DFT results

Calculations on the (100) orthorhombic perovskite CaRuO<sub>3</sub> surface (11.1 Å thick) with PBEsol yield a work function of 4.61 eV.

With PBE+D3(BJ), we obtain for I substituting for Se (next to 1 Bi and 2 Sb) in a sheet of BiSbSe2Te (1 in 8) a work function of 4.58 eV.

Calculations on the (0001) hexagonal Ag<sub>3</sub>As surface (#194) (4.8 Å thick) with r2SCAN yield a work function of 4.46 eV.

Calculations on the (110) tetragonal FeCo<sub>2</sub>Ni<sub>3</sub> surface (#99) (6.9 Å thick) with PBEsol yield a work function of 4.83 eV.

Calculations on the (11-20) hcp Ir surface (8.3 Å thick) with revPBE yield a work function of 4.87 eV. When Ir (phase not stated) is measured, the work function is 5.4 eV (zero-temperature intercept of linear fit in T).

With PBEsol, we obtain for the (010) monoclinic FeNiB<sub>2</sub> surface (#11) (6.0 Å thick) a work function of 5.34 eV.

With WC, we obtain for the (11-20) rhombohedral Ru<sub>2</sub>N surface (#166) (4.1 Å thick) a work function of 5.03 eV.

With PBEsol, we obtain for the (0001) rhombohedral BaPb<sub>3</sub> surface (#166) (22.9 Å thick) a work function of 3.15 eV.

With LDA, we obtain for an isolated sheet of rhombohedral In<sub>2</sub>Te<sub>3</sub> (#166) (1-layer) a work function of 5.52 eV.

Calculations on the (11-20) trigonal Nb<sub>3</sub>W<sub>2</sub>Mo surface (#156) (9.1 Å thick) with LDA yield a work function of 4.75 eV.

Calculations on a (101) film of CuO (about 8 Å thick, with Se for the outermost O) with PBE yield a work function of 4.95 eV.

With r2SCAN, we obtain for the (001) surface of LiTiO2 (I41/amd) (6.3 Å film) (remark: doubtful) a work function of 2.16 eV.

With rev-vdW-DF2, we obtain for the (110) orthorhombic Ti<sub>2</sub>CuAl surface (#47) (9.2 Å thick) a work function of 4.41 eV.

Calculations on the (10-10) hexagonal Zr<sub>2</sub>AlN surface (#194) (5.6 Å thick) with PBEsol yield a work function of 3.61 eV.

Calculations on a (010)-oriented slab of FeTe<sub>2</sub> (thickness of about 9 Å, with substitution of the outermost Te by S) with PBEsol yield a work function of 5.00 eV.

Calculations on a (001)-oriented slab of YAs (thickness of about 12 Å, with substitution of the outermost Y by Lu) with HSE06 yield a work function of 4.24 eV.

With PBE, we obtain for the (100) monoclinic Ti<sub>2</sub>W<sub>3</sub> surface (#12) (12.9 Å thick) a work function of 3.94 eV.

Calculations on the (010) monoclinic C<sub>2</sub>GeSi<sub>5</sub> surface (#8) (14.2 Å thick) with PBE yield a work function of 4.50 eV.

With PBEsol, we obtain for the (11-20) rhombohedral AsP surface (#160) (21.8 Å thick) a work function of 4.85 eV.

With SCAN, we obtain for a sheet of NbSe2 (P63/mmc) (1 layer) a work function of 5.61 eV. When NbSe2 (P63/mmc) is measured, the work function is 5.9 eV.

Calculations on the (100) tetragonal GeAs surface (9.3 Å thick) with r2SCAN yield a work function of 5.01 eV.

With RPBE, we obtain for the (110) rock salt PbSe surface (6.4 Å thick) a work function of 4.11 eV.

With PBEsol, we obtain for the (11-20) surface of ScAuGe (P63mc) (4.4 Å film) a work function of 4.38 eV.

With BLYP, we obtain for the (010) orthorhombic Ni<sub>2</sub>GeSi surface (#26) (16.9 Å thick) a work function of 4.08 eV.

With LDA, we obtain for the (010) orthorhombic PtGe surface (5.5 Å thick) a work function of 4.91 eV.

Calculations on the (001) pyrite PdSe<sub>2</sub> surface (9.5 Å thick) with r2SCAN yield a work function of 4.96 eV. Experiment gives PdSe2 (puckered pentagonal layered, Pbca) a work function of 4.88 eV (film, 20 layers, Kelvin probe force microscopy).

Calculations on the (100) orthorhombic WRuO<sub>4</sub> surface (#65) (6.8 Å thick) with PBE yield a work function of 5.64 eV.

Calculations on the (100) surface of Ba2PdO3 (Immm) (7.7 Å film) with PBEsol yield a work function of 1.72 eV.

With PBE+D3(BJ), we obtain for a sheet of NbS2 (P63/mmc) (3 layers) a work function of 6.12 eV.

With r2SCAN, we obtain for the (100) surface of NbTiO4 (I-4m2) (7.8 Å film) a work function of 3.77 eV.

With PBE, we obtain for the (10-10) surface of CoNi2Si6 (P-3m1) (6.5 Å film) a work function of 4.79 eV.

With PBEsol+D3, we obtain for the (110) cubic SrB<sub>6</sub> surface (#221) (14.8 Å thick) a work function of 4.83 eV. In the lab, SrB6 (Pm-3m) shows a work function of 2.67 eV (thermionic emission).